DFT results

[GGA-PBEsol] orthorhombic CaBr₂, (100) plane strained biaxially by -2.4%: conduction-band effective mass = 0.80 m_e
[LDA] Al3PAsSb (P3m1): bulk elastic modulus = 70 GPa
[GGA-PBEsol] NiAs-type SnPt, ε_[1-100] = +1%, uniaxial: average volume per atom = 20 Å³/atom; vs lab value: unstrained SnPt (P63/mmc): volume 19.78 Å³/atom (diffraction)
[PET-OMAD-S (machine-learned potential)] hexagonal Al₂ScSb₃ (P-6m2): average volume per atom = 24 Å³/atom
[EAM (force field)] tetragonal Al₅CuW₂ (P4/mmm), (110) plane strained biaxially by +0.8%: strain energy = 1.275 meV per atom, mean in-plane stress (negative in compression) = 1.559 GPa
[GGA-PBE] trigonal GaBNP (P3m1): heat of formation = -0.4 eV atom⁻¹
[GGA-PBE] AlInCdO₄, 2D form: heat of formation = -1.7 eV atom⁻¹
[PET-OMat-S+D3(BJ) (machine-learned potential)] trigonal Zn₂SSe (P3m1), under an applied pressure of 1 GPa: average volume per atom = 21 Å³/atom
[GGA-PBE] Hf3Ti2NbN6 (Amm2): DOS near EF (about ±0.4 eV) = 0.353 states/eV per atom
[GGA-PBE] monoclinic Cd₄SSeTe₂ (Pm) (remark: doubtful: the gap is so narrow that the bands may be crossed or inverted): calculated lowest direct bandgap = 0.130 eV
[GGA-PBEsol] L10 FeNi: heat of formation = -0.1 eV atom⁻¹
[rev-vdW-DF2] trigonal AlGa₃N₃Sb (P3m1), (0001) plane strained biaxially by +1%: average volume per atom = 15 Å³/atom